{"formula": "VS2", "sg": "Fmm2", "xc": "r²SCAN+rVV10", "computed band gap E_g [eV]": 0.14}
{"formula": "AuYSe2", "sg": "Pmn21", "xc": "r²SCAN+rVV10", "computed band gap E_g [eV]": 1.43}
{"formula": "RuNa3H7", "sg": "P42/mnm", "xc": "r2SCAN", "computed band gap E_g [eV]": 2.90}
{"formula": "Cu2SnO3", "sg": "Imm2", "xc": "r2SCAN", "computed band gap E_g [eV]": 0.00}
{"formula": "CsNa2Cl3·2H2O", "sg": "C2/c", "xc": "r2SCAN", "computed band gap E_g [eV]": 5.59}
{"formula": "InSb2Se", "sg": "C2/m", "xc": "r²SCAN+rVV10", "computed band gap E_g [eV]": 0.00}
{"formula": "Li2O2", "sg": "Pnma", "observed": "Li2O2 (P63/mmc): optical gap = 3.0 eV (powder, 295 K, UV/Vis diffuse reflectance)", "xc": "r2SCAN", "computed band gap E_g [eV]": 2.68}
{"formula": "CuLaBaTe2S", "sg": "Cmcm", "xc": "r²SCAN+rVV10", "computed band gap E_g [eV]": 0.94}
{"formula": "SrBaF4", "sg": "I41/amd", "xc": "r2SCAN", "computed band gap E_g [eV]": 7.39}
{"formula": "Dy4Ba3O9", "sg": "R32", "xc": "r2SCAN", "remark": "4f levels left out", "computed band gap E_g [eV]": 3.80}
{"formula": "VBa2O4", "sg": "I4/mmm", "xc": "r²SCAN+U", "computed band gap E_g [eV]": 1.18}
{"formula": "Sr3ScIrO6", "sg": "R-3c", "xc": "r2SCAN", "computed band gap E_g [eV]": 2.82}
{"formula": "CrMo2S4", "sg": "C2/c", "xc": "r2SCAN", "computed band gap E_g [eV]": 0.00}
{"formula": "cubic ZrMgF6", "xc": "r2SCAN", "computed band gap E_g [eV]": 7.59}
{"formula": "Hf2Ag3F14", "sg": "P-1", "xc": "r2SCAN", "computed band gap E_g [eV]": 1.00}
{"formula": "Ca3CoMnO6", "sg": "C2/c", "observed": "Ca3CoMnO6 (R-3c): band gap = 1.73 eV (film, UV-visible absorption)", "xc": "r²SCAN+U", "computed band gap E_g [eV]": 2.52}
{"formula": "Be5Te3Se2", "sg": "I-4m2", "xc": "r2SCAN", "computed band gap E_g [eV]": 2.33}
{"formula": "Gd2Zn(SO4)2(TeO3)2", "sg": "P-1", "xc": "r2SCAN", "computed band gap E_g [eV]": 4.35}
{"formula": "Sr3Fe2O7", "sg": "I4/mmm", "xc": "r²SCAN+U", "computed band gap E_g [eV]": 0.00}
{"formula": "MoNdBa2O6", "sg": "P-1", "xc": "r²SCAN+U", "remark": "4f levels left out", "computed band gap E_g [eV]": 0.94}
{"formula": "La4Ni3O10", "sg": "I4/mmm", "xc": "r²SCAN+U", "computed band gap E_g [eV]": 0.00}
{"formula": "GaSbO4", "sg": "Cmmm", "xc": "r2SCAN", "computed band gap E_g [eV]": 1.93}
{"formula": "BiAgO2", "sg": "P21/m", "xc": "r²SCAN+rVV10", "computed band gap E_g [eV]": 1.46}
{"formula": "FeCuLa2O6", "sg": "R-3", "xc": "r²SCAN+U", "computed band gap E_g [eV]": 0.64}
{"formula": "orthorhombic SnMgN2", "observed": "SnMgN2 (alloy, Fm-3m): band gap = 2.3 eV", "xc": "r2SCAN", "computed band gap E_g [eV]": 1.58}
{"formula": "WZnN2", "sg": "P63mc", "xc": "r2SCAN", "computed band gap E_g [eV]": 0.00}
{"formula": "GaVO3", "sg": "Cmcm", "xc": "r²SCAN+U", "computed band gap E_g [eV]": 2.09}
{"formula": "LiTcO4·3H2O", "sg": "P63mc", "xc": "r²SCAN+rVV10", "computed band gap E_g [eV]": 3.92}
{"formula": "MoTiY2O8", "sg": "I-4", "xc": "r2SCAN", "computed band gap E_g [eV]": 2.77}
{"formula": "Al(OH)2Cl·2H2O", "sg": "C2/c", "xc": "r²SCAN+rVV10", "computed band gap E_g [eV]": 5.79}
{"formula": "Ba3YIrO6", "sg": "R-3c", "xc": "r2SCAN", "computed band gap E_g [eV]": 2.42}
{"formula": "CoSiF6", "sg": "R-3", "xc": "r²SCAN+U", "computed band gap E_g [eV]": 4.12}